Computed values

According to r2SCAN+U, Li4CrO(PO4)2 (space group P-1) has a volume of 10.3 Å³ per atom. According to r2SCAN+rVV10, C6H18HgMnN4Sb2Se5 (space group P-1) has a volume of 12.4 Å³ per atom. Experiment gives it a volume of 12.73 Å³/atom (296 K, diffraction). According to r2SCAN, TmMn6Ga2Sn4 (space group P6/mmm) has a volume of 18.0 Å³ per atom. According to r2SCAN+rVV10, Tl2PuBr6 (space group P-31m) has a volume of 38.3 Å³ per atom. According to r2SCAN, CeAu2In4 (space group Pnma) has a volume of 23.2 Å³ per atom. Measurements on it find a volume of 22.78 Å³/atom (293 K, diffraction). At the r2SCAN level, Y2RuAl4Ge2 (space group I4/mmm) shows a volume of 19.2 Å³ per atom. According to r2SCAN, Ag6AuSb (space group P4/mmm) has a volume of 18.3 Å³ per atom. According to r2SCAN, Fr4Ca3H10 (space group I4/mmm) has a volume of 21.8 Å³ per atom. According to r2SCAN, Y2Rh2Cu15 (space group R-3m) has a volume of 13.6 Å³ per atom. According to r2SCAN, Sr2ScNpS6 (space group P21/c) has a volume of 24.5 Å³ per atom. At the r2SCAN+rVV10 level, cupric thiocyanate (space group P-1) shows a volume of 16.7 Å³ per atom. As measured, it has a volume of 17.25 Å³/atom (300 K, diffraction). At the r2SCAN+rVV10 level, Li2AgLaBr6 (space group R3) shows a volume of 27.3 Å³ per atom. At the r2SCAN level, Rb2AlNp3O12 (space group R-3m) shows a volume of 16.5 Å³ per atom. According to r2SCAN, Y2Rh3Al5 (space group Cmc21) has a volume of 17.7 Å³ per atom. At the r2SCAN+rVV10 level, Tl2AlCr2Te6 (space group C2/m) shows a volume of 29.6 Å³ per atom. According to r2SCAN, LiRa2IO6 (space group Fm-3m) has a volume of 14.7 Å³ per atom. At the r2SCAN level, Ca2NbIr4Ge3 (space group P-4m2) shows a volume of 18.4 Å³ per atom. According to r2SCAN, La2ZnTi2O8 (space group P-4m2) has a volume of 13.3 Å³ per atom. According to r2SCAN, Ba3Tc2O7 (space group I4/mmm) has a volume of 14.5 Å³ per atom. According to r2SCAN, NaLaZr2O6 (space group Imm2) has a volume of 13.5 Å³ per atom. At the r2SCAN+rVV10 level, C11H11Fe2NO7S2 (space group P-1) shows a volume of 11.4 Å³ per atom. According to r2SCAN, ZnS (space group P3m1) has a volume of 19.6 Å³ per atom. In the lab, ZnS (16-layer polytype, P63mc) shows a volume of 19.78 Å³/atom (diffraction). At the r2SCAN level, Ba2PdSn2 (space group C2/m) shows a volume of 33.0 Å³ per atom. At the r2SCAN level, ThTa4O12 (space group I4/mmm) shows a volume of 14.1 Å³ per atom. According to r2SCAN, Ba3YNb2O9 (space group P-3m1) has a volume of 14.7 Å³ per atom. At the r2SCAN level, Ni9GaSi2 (space group P4/mmm) shows a volume of 10.6 Å³ per atom. At the r2SCAN+U level, CaMg14TiO16 (space group P4/mmm) shows a volume of 9.8 Å³ per atom. At the r2SCAN+rVV10 level, TlCuZrTe2S (space group Cmcm) shows a volume of 25.1 Å³ per atom. At the r2SCAN+rVV10 level, SbAsP2 (space group Cm) shows a volume of 23.3 Å³ per atom. According to r2SCAN+rVV10, C24H24Cu2N6O12 (space group P-1) has a volume of 8.9 Å³ per atom. At the r2SCAN level, CaPbTeO6 (space group P312) shows a volume of 14.0 Å³ per atom. According to r2SCAN+rVV10, C12H14N2O4SZn (space group P-1) has a volume of 9.4 Å³ per atom.